Calculated properties

[r²SCAN] tetragonal RhThSiH [P4/nmm]: reflectance at a wavelength of 450 nm = 48 %, reflectance at a wavelength of 550 nm = 47 %, reflectance at a wavelength of 633 nm = 48 %, reflectance at a wavelength of 650 nm = 47 %
[r²SCAN] tetragonal Sn₃InRh₄La₂ [P-4m2]: mean imaginary dielectric constant ε₂ due to interband transitions at wavelengths of 800 to 2500 nm = 34
[HSE] melilite-type Be₂Nd₂SiO₇ (remark: 4f levels left out): calculated band gap Eg = 6.70 eV
[r2SCAN+rVV10] orthorhombic Sr₅As₂OSe [Cmc2₁]: K0 = 41 GPa
[r2SCAN shifted to the HSE06 gap] LaPrCu2O2S2 [P4mm]: long-wavelength index of refraction = 2.48, optical permittivity ε_opt = 6.16, refractive index at 589 nm = 2.62, optical anisotropy Δn in the long-wavelength limit = 0.114, refractive-index anisotropy at 589 nm = 0.154, Abbe no. = 13
[r²SCAN] tetragonal Pt₂RhNi₃ [P4/mmm]: logarithmic volume derivative of the magnetic moment = 0.76, bulk modulus = 234 GPa
[r²SCAN] Pt5Zn2Ge [Pbam]: imaginary part of the dielectric constant due to interband transitions at 3 eV = 12, imaginary part of the dielectric constant due to interband transitions at 5 eV = 7.4
[r2SCAN+U] BiCoRuO6 [P312]: μ_Co = -0.03 Bohr magnetons, μ_Ru = 1.24 Bohr magnetons, μ_O = 0.07 Bohr magnetons
[r²SCAN] tetragonal Al₄PtIr₃La₂ [P-4m2]: orbital-resolved DOS at EF for La 5d (eV⁻¹ per La atom) = 0.69, orbital-resolved DOS at EF for La 4f (eV⁻¹ per La atom) = 0.091, orbital-resolved DOS at EF for Ir 5d (eV⁻¹ per Ir atom) = 0.40, orbital-resolved DOS at EF for Pt 5d (eV⁻¹ per Pt atom) = 0.11, orbital-resolved DOS at EF for Al 3p (eV⁻¹ per Al atom) = 0.44
[r2SCAN+rVV10] CsHIF [Cm]: hole effective mass mh* at 12° from [001] = 1.8 m0, mh* (12° from a*) = 4.5 m0, m*h,b = 4.7 m0
[r²SCAN] orthorhombic Zr₂B [Cmcm]: energy width ΔE of the hyperbolic window = 0.00 eV, mean imaginary dielectric constant ε₂ due to interband transitions at wavelengths of 800 to 2500 nm = 42
[r²SCAN] Ti3In2Al [P4/mmm]: titanium 3d occupation number per atom = 2.9, occupied Ti 3d band centre relative to EF = -1.47 eV, indium 5s occupation number per atom = 1.1, occupied In 5s band centre relative to EF = -6.48 eV, indium 5p occupation number per atom = 2.5, occupied In 5p band centre relative to EF = -3.34 eV
[r²SCAN] VRh4Zn2In [P4/mmm]: enthalpy of formation = -0.51 eV/atom
[r²SCAN] Ni8PtSi4B2 [I-42m]: unscreened intraband plasma energy = 2.82 eV, minimum unscreened plasma energy over polarizations = 1.80 eV, lowest bulk plasmon energy = 21.25 eV, solar absorptance of an opaque sample = 46 %, VLT (10 nm film) = 23 %, energy width ΔE of the hyperbolic window = 0.00 eV
[r²SCAN] Zr2IrP [P21/m]: real part of the dielectric function at 633 nm = 4.2, optical dielectric constant (imaginary part, 633 nm) = 18
[r²SCAN] tetragonal AlBe₂LiSe₄ [I-42m]: electric field gradient (EFG) Vzz at selenium nuclei = -16.6 ×10²¹ V/m², asymmetry parameter of the electric field gradient at Se = 0.30
[r2SCAN+rVV10] Ba5P3H [P63/mcm]: energy separation between the two highest valence bands = 0.33 eV
[r²SCAN] Sc6PdAg5 [Cmmm]: average Sc Bader charge = 1.56 e, average Pd Bader charge = -1.89 e, average Ag Bader charge = -1.49 e
[r2SCAN+SOC] orthorhombic Zn₂MgCl₆ [Ibam]: spin splitting ΔEVB = 0.00 meV, VB spin-splitting coefficient α = 0.00 eV Å, conduction-band spin splitting Δc = 0.00 meV, spin-splitting parameter α of the conduction band = 0.00 eV Å
[r²SCAN] tetragonal NiCu₄S₄ [I-42m]: worst-axis resistivity scaling figure of merit ρ0 × λ = 33.6 ×10⁻¹⁶ Ω m²
[r²SCAN] orthorhombic Zn₂Cu₃Ni₃ [Pmmm]: perceptual lightness L* = 81, a* coordinate in CIELAB color space = 1, b* = 0.00, metric chroma C*ab = 1
[r²SCAN] 2H delafossite InCuO₂: energy separation between the two highest valence bands = 0.00 eV
[r²SCAN] monoclinic CuPd₅ [C2/m]: average Bader volume of Pd = 15.1 Å³, average Bader volume of Cu = 11.3 Å³
[r²SCAN] Hf3Co2Pd2As4 [Pm]: orbital-resolved DOS at EF for Hf 5d (eV⁻¹ per Hf atom) = 0.46, orbital-resolved DOS at EF for Co 3d (eV⁻¹ per Co atom) = 1.00, orbital-resolved DOS at EF for Pd 4d (eV⁻¹ per Pd atom) = 0.18, orbital-resolved DOS at EF for As 4s (eV⁻¹ per As atom) = 0.013, orbital-resolved DOS at EF for As 4p (eV⁻¹ per As atom) = 0.17
[r²SCAN] rhombohedral AcH₃F₆ [R3m]: me* = 0.61 m0
[r2SCAN+rVV10] monoclinic C₅H₆N₂S [C2/c]: cell volume per atom = 10.0 Å^3/atom; vs lab value: volume 10.63 Å³/atom (293 K, diffraction)
[r²SCAN] cubic RuVAs [F-43m]: arsenic 4p occupation number per atom = 3.7, VBM-referenced center of mass of the occupied As 4p partial DOS = -4.04 eV
[r²SCAN] rhombohedral NpCaP₂ [R-3m]: volume-normalized absorption cross section of a small nanosphere in water (400–700 nm) = 13 μm²/μm³, volume-normalized absorption cross section of a small nanosphere in water (700–1350 nm) = 3.8 μm²/μm³
[r²SCAN] rhombohedral Zn₁₆AuHf₂ [R3m]: reflectance at a wavelength of 450 nm = 56 %, reflectance at a wavelength of 550 nm = 55 %, reflectance at a wavelength of 633 nm = 56 %, reflectance at a wavelength of 650 nm = 55 %
[r²SCAN] tetragonal HfZnN₂ [I4₁/amd]: mn* parallel to the (001) plane = 0.30 m0, me*[001] = 0.78 m0
[r²SCAN] orthorhombic In₂Y₅Ge₂ [Cmce]: imaginary part of the dielectric constant due to interband transitions at 3 eV = 11, imaginary part of the dielectric constant due to interband transitions at 5 eV = 7.7
[r2SCAN+rVV10] rhombohedral ThHTeBr [R3m]: thorium 6d occupation number per atom = 2.5, thorium 5f occupation number per atom = 0.6, VBM-referenced center of mass of the occupied Th 5f partial DOS = -1.61 eV, hydrogen 1s occupation number per atom = 1.1, VBM-referenced center of mass of the occupied H 1s partial DOS = -3.54 eV, tellurium 5s occupation number per atom = 1.7